Calculated properties

CsRb2Ni2F7 (space group I4/mmm) was studied in PBE+U, where its magnetic moment equals 0.0 μB/atom.
Fe2 Ni9 Pt1 (space group Cmmm, orthorhombic) (+0.8% uniaxial strain parallel to [100]) was studied in PBEsol, where its magnetic moment equals 0.9 μB/atom.
chromic sulfide (space group R3̄, rhombohedral) (+2.4% uniaxial strain parallel to [0001]) was studied in HSE06, where its magnetic moment equals 0.0 μB/atom.
SrMnPbO4 (space group P212121) was studied in PBE+U, where its magnetic moment equals 0.4 μB/atom.
PtCoNi6 (space group P4/mmm) was studied in PW91, where its magnetic moment equals 0.7 μB/atom.
MnCoNi6 (space group P4/mmm) was studied in PBE, where its magnetic moment equals 1.1 μB/atom.
Within r2SCAN, Al4 Co1 Ni2 Ru1 (space group Pmmm, orthorhombic) is found to have a magnetic moment of 0.1 μB/atom.
Within PBEsol, L10 iron platinum is found to have a magnetic moment of 1.7 μB/atom. In the lab, it shows a net moment of 1.7 μB/atom.
Within PBEsol, Fe2 Ni3 Pd2 Ru1 (space group Pmm2, orthorhombic) is found to have a magnetic moment of 1.2 μB/atom.
Nb1 O4 V1 (space group I4̄m2, tetragonal) ((001) in-plane biaxial strain of +1%) was studied in PBE, where its magnetic moment equals 0.3 μB/atom.
Within PBEsol+U, rhodochrosite (MnCO3) (space group R-3c) (-1.5% biaxial strain in the (10-10) plane) is found to have a magnetic moment of 0.0 μB/atom.
Within PBE+U, Co1 F4 K1 Rb1 (space group P1̄, triclinic) is found to have a magnetic moment of 0.4 μB/atom.